LDA (VWN) run on Ca₂ZrSnO₆ (calcium zirconium tin oxide) (P4/mmm) (remark: doubtful) finished: hole mass (harmonic mean over directions) = 1.386 m_e
Stillinger-Weber (force field) run on Cd₂HgSe₃ (cadmium mercury selenide) (Imm2) finished: shear modulus (Hill average) = 26.63 GPa, Young's modulus (Hill average) = 68.41 GPa, Poisson's ratio (Hill average) = 0.284, longitudinal speed of sound in a polycrystal = 3.663 km/s, transverse speed of sound in a polycrystal = 2.011 km/s, elastic Debye temperature = 220.2 K
r²SCAN+rVV10 run on BaSnS₂ (barium tin sulfide) (P2₁/c), +2% uniaxial strain along [010] finished: mean electron effective mass = 0.62 electron masses
HSE06@PBE run on SnSe₂ (tin selenide), two-dimensional structure, -1.2% biaxial strain in its plane finished: electron affinity = 5.04 eV
PBE run on Cu₂MgSnS₄ (copper magnesium tin sulfide) (P3̄m1), at 2 GPa finished: change in volume = -4.902 %
PBE run on rocksalt NaF, +1% uniaxial strain along [110] finished: density = 2.681 g/cm³, mean distance to the nearest neighbour = 2.344 Å, shortest distance from Na to its first shell of neighbours = 2.344 Å, longest distance from Na to its first shell of neighbours = 2.356 Å, mean transverse strain = -0.244 % [experiment: unstrained NaF (Fm-3m): density 2.828 g/cm³]
HSE06 run on ScGaAl₂O₆ (scandium gallium aluminum oxide) (R3) finished: calculated smallest direct gap = 5.958 eV
PET-MAD-S 1.6+D3(BJ) (machine-learned potential) run on Y₂Sc₃In₂N₇ (yttrium scandium indium nitride) (Imm2) finished: formation energy = -1.55 eV per atom
MACE-MPA-0 (machine-learned potential) run on MoSe₂ (molybdenum selenide), two-dimensional structure (remark: without LO-TO splitting) finished: highest zone-center phonon frequency = 332 cm⁻¹
PW91 run on cubic BaTiO₃, started as Pmmm finished: calculated band gap = 1.75 eV [experiment: band gap 3.41 eV (thermal gap from high-temperature equilibrium conductivity (above 600 C), conductivity minimum vs PO2)]
PBE+D3(BJ) run on Mo3VS8 (Pmm2), -0.5% biaxial strain in the (010) plane finished: density of states within about 0.4 eV of the Fermi level = 0.244 states/eV per atom, energy relative to the unstrained cell = 0.653 meV/atom, mean in-plane stress, positive in tension = -1.312 GPa
rVV10 run on RuNiSi4 (R-3m), at 2 GPa finished: density of states within about 0.2 eV of the Fermi level = 0.342 states/eV per atom
PBE run on PtSSe, two-dimensional structure finished: ionization potential = 5.85 eV
r2SCAN run on ZrMoIr2Si2 (Pmc21), at 2 GPa finished: lattice constant a = 3.842 Å, lattice constant b = 7.260 Å, lattice constant c = 6.424 Å, density = 11.63 g/cm³, mean distance to the nearest neighbour = 2.479 Å, shortest distance from Zr to its first shell of neighbours = 2.724 Å
PBE run on Pt₃Te₂ (platinum telluride), two-dimensional structure, +1% biaxial strain in its plane finished: work function = 4.02 eV
mBJ run on Cd2SO4 (P2/c) finished: calculated band gap = 2.85 eV
PBE run on GaAl₃N₄ (gallium aluminum nitride) (P4̄3m), -1% biaxial strain in the (001) plane finished: energy relative to the unstrained cell = 1.972 meV/atom, mean in-plane stress, positive in tension = -2.758 GPa
PBE+D3(BJ) run on β-GaSe (P6₃/mmc), at 0.5 GPa finished: mean electron effective mass = 0.11 electron masses [experiment: GaSe (hexagonal, P63/mmc) at ambient pressure: electron mass 1.6 m_e (along c)]
PBE run on InP (indium phosphide) (R3̄m) finished: volume = 26.7 Å³ per atom [experiment: InP (F-43m): volume 25.27 Å³/atom (diffraction)]
GW (G0W0 from PBE) run on zincblende ZnS, -1.5% biaxial strain in the (001) plane finished: calculated band gap = 3.17 eV [experiment: unstrained ZnS (zinc blende, F-43m): band gap 3.7 eV]
WC run on NiZnTi₂O₆ (nickel zinc titanium oxide) (R3) (remark: doubtful) finished: mean electron effective mass = 2.82 electron masses
rSCAN run on rhombohedral Sb (R3̄m), +2% biaxial strain in the (0001) plane finished: volume = 32.3 Å³ per atom [experiment: unstrained Sb (R-3m): volume 29.96 Å³/atom (4 K, diffraction)]
PBE run on LiTlSn₂As₄ (lithium thallium tin arsenide) (I4̄), at 3 GPa finished: calculated smallest direct gap = 0.153 eV
PBE run on Co₄SiGe₃ (R3) finished: formation energy = -0.28 eV per atom
GW (G0W0 from LDA) run on zincblende AlAs finished: calculated smallest direct gap = 2.568 eV [experiment: smallest direct gap 3.14 eV (zincblende, 300 K, transmission)]
MACE-MPA-0 (machine-learned potential) run on intermetallic MnCoPtNi (Pmmm), -1.5% biaxial strain in the (100) plane finished: energy relative to the unstrained cell = 5.693 meV/atom, mean in-plane stress, positive in tension = -4.945 GPa
PBEsol run on tetragonal LiInO₂, -1% uniaxial strain along [001] finished: mean transverse strain = 0.216 %
PBEsol run on HfSiO₄ (I4₁md) (remark: doubtful: the result may have an error that comes from the set-up or the analysis) finished: mean electron effective mass = 0.69 electron masses
PBE run on pyrochlore AgTaO₃, +1.2% biaxial strain in the (110) plane finished: mean electron effective mass = 0.41 electron masses
SevenNet-0 (machine-learned potential) run on SiGe (P6̄m2), at 1 GPa finished: volume = 21.7 Å³ per atom
PET-OMAD-S (machine-learned potential) run on MgZn4O5 (Cm), +0.5% biaxial strain in the (100) plane finished: volume = 11.9 Å³ per atom
MACE-MPA-0+D3(BJ) (machine-learned potential) run on Sn₃SiO₈ (Cmmm), Pmmm order with 50% unlike pairs finished: formation energy = -2.11 eV per atom